Calculated properties

rhombohedral SnCdSeTe in R3m, #160, on the lattice of SnGeSeTe by rVV10 -> density of states within about 0.2 eV of the Fermi level 0.143 states/eV per atom, mean Fermi velocity 4.814 10⁵ m/s
rock salt YS in Fm3̄m, #225 by WC -> density of states within about 0.2 eV of the Fermi level 0.465 states/eV per atom, mean Fermi velocity 8.594 10⁵ m/s, Drude plasma energy (mean over directions) 6.737 eV, resistivity times mean free path, ρλ (mean over directions) 10.00 10⁻¹⁶ Ω m²
Ga2NP in R-3m, on the lattice of Al2NP by LDA -> density of states within about 0.2 eV of the Fermi level 0.247 states/eV per atom, mean Fermi velocity 9.336 10⁵ m/s
tetragonal RuCoNi in I4mm, #107 by WC -> density of states within about 0.2 eV of the Fermi level 1.458 states/eV per atom, mean Fermi velocity 2.918 10⁵ m/s, spin polarisation near the Fermi level -3.72 %, largest spin moment on one atom 0.760 μB
tetragonal ZrTiS₄ in I4̄m2, #119 by LDA (remark: doubtful) -> density of states within about 0.2 eV of the Fermi level 0.123 states/eV per atom
orthorhombic Ti₂CN in Pmmn, #59 by SCAN -> density of states within about 0.2 eV of the Fermi level 0.273 states/eV per atom
orthorhombic Ga₄NSb₃ in Amm2, #38, on the lattice of In4NSb3 by LDA -> density of states within about 0.2 eV of the Fermi level 0.404 states/eV per atom
B2 FeRh in Pm-3m by SCAN -> density of states within about 0.2 eV of the Fermi level 0.806 states/eV per atom, mean Fermi velocity 3.330 10⁵ m/s, spin polarisation near the Fermi level -80.89 %, largest spin moment on one atom 3.382 μB [measured: ordered moment = 3.3 μB (for Fe, neutron diffraction)]
cubic Ca₂MgOsO₆ in Fm3̄m, #225 by PBEsol -> density of states within about 0.2 eV of the Fermi level 0.450 states/eV per atom, spin polarisation near the Fermi level 27.17 %, largest spin moment on one atom 0.882 μB
cubic MgAg₂La in Fm3̄m, #225 by r2SCAN -> density of states within about 0.2 eV of the Fermi level 0.902 states/eV per atom, mean Fermi velocity 4.205 10⁵ m/s
A15 Nb₃Si, on the lattice of Nb3Ge by PBE -> density of states within about 0.2 eV of the Fermi level 1.337 states/eV per atom
tetragonal NaAgSc₂Te₂Se₂ in P4/mmm, #123, +1.8% shear strain between [110] and [001] by r2SCAN -> density of states within about 0.2 eV of the Fermi level 0.222 states/eV per atom, energy relative to the unstrained cell 0.568 meV/atom, shear stress 0.421 GPa
Cr2VWMn4 in R-3m by LDA -> density of states within about 0.2 eV of the Fermi level 1.343 states/eV per atom
WSnS4 in Cmmm, at 3 GPa by SCAN -> density of states within about 0.2 eV of the Fermi level 0.338 states/eV per atom
PbSnS3 in R3m, +2.4% biaxial strain in the (0001) plane, other dimensions held by PBE -> density of states within about 0.2 eV of the Fermi level 0.190 states/eV per atom
trigonal ZrMo₃C₂N₂ in P3̄m1, #164, +3% biaxial strain in the (11-20) plane, other dimensions held by LDA -> density of states within about 0.2 eV of the Fermi level 0.400 states/eV per atom
rhombohedral TaWCo₃Cu in R3m, #160, -0.5% biaxial strain in the (0001) plane by r2SCAN -> density of states within about 0.2 eV of the Fermi level 1.246 states/eV per atom
CsCl-type SiRu in Pm3̄m, #221 by vdW-DF-cx (remark: doubtful) -> density of states within about 0.2 eV of the Fermi level 0.114 states/eV per atom
hexagonal HfZrN₂ in P6̄m2, #187, +1% uniaxial strain along [1-100], other dimensions held by optB86b-vdW -> density of states within about 0.2 eV of the Fermi level 0.266 states/eV per atom, energy relative to the unstrained cell 1.729 meV/atom, uniaxial stress, positive in tension 4.956 GPa
FeCoPtNi in Pmmm, at 3 GPa by WC -> density of states within about 0.2 eV of the Fermi level 0.701 states/eV per atom, spin polarisation near the Fermi level -49.04 %, largest spin moment on one atom 2.832 μB
rhombohedral Pb₃Ge₇ in R3m, #160, on the lattice of Sn3Ge7 by SCAN -> density of states within about 0.2 eV of the Fermi level 0.126 states/eV per atom
Ti2CrN3 in P-3m1, +4.5% uniaxial strain along [0001] by PBEsol -> density of states within about 0.2 eV of the Fermi level 0.506 states/eV per atom, spin polarisation near the Fermi level 16.74 %, largest spin moment on one atom 2.257 μB
Ti2S3Se in P3m1 by GFN1-xTB (tight binding) (remark: doubtful: it relaxed to a cell whose proportions differ from the given one's by over 8%) -> density of states within about 0.2 eV of the Fermi level 0.486 states/eV per atom
trigonal PdZr₃Ni₂Si₃ in P3m1, #156 by r²SCAN+rVV10 -> density of states within about 0.2 eV of the Fermi level 0.489 states/eV per atom